Calculated properties

- BaSe2Mo2O11 (space group Cmc2_1), +2.25% (010) biaxial strain, out-of-plane dimension fixed: GGA-PBEsol (remark: doubtful) orientationally averaged effective hole mass (harmonic average) 4.210 m₀
- CsLaCdTe3 (space group Cmcm), uniaxial strain ∥ [100]: +1.5%: r²SCAN average volume per atom 41.2 Å3/atom; vs measured: unstrained CsLaCdTe3 (Cmcm): volume = 39.28 Å³/atom (293 K, diffraction)
- lithium ytterbium oxide (space group R-3m): GGA-PBEsol c13 35.30 GPa, c33 128.0 GPa, c44 32.61 GPa, Poisson's ratio (Voigt–Reuss–Hill average) 0.283, longitudinal acoustic velocity (polycrystalline average) 4.636 km/s, transverse elastic wave velocity in the polycrystal 2.550 km/s
- HfAl2F8 (space group C2/m), +2% (010) biaxial strain, out-of-plane dimension fixed: HSE06 mean nearest-neighbour (NN) spacing 1.929 Å, min. Hf–1NN distance 2.004 Å, distance from Hf to its farthest first-shell neighbor 2.006 Å
- SrMnSn3 (space group Pm-3m), on the lattice of SrMnGa3: HSE06 calculated band gap 0.00 eV
- Al4ZrTi2O12 (space group R-3), uniaxial strain ∥ [11-20]: +3%: LAK orientationally averaged effective hole mass (harmonic average) 1.385 m₀
- Sc4C3 (space group I-43d), under biaxial strain of +1% in the (001) plane: r²SCAN total energy per atom referenced to zero strain 1.844 meV per atom, average in-plane stress (tensile positive) 2.234 GPa
- Nb2Au3 (space group I4/mmm): PBEsol+DMFT maximum dynamically screened moment of a d shell in the paramagnetic state 0.123 μB, highest instantaneous on-site magnetic moment of the d electrons 1.764 μB, quasiparticle mass enhancement factor m*/mb 1.107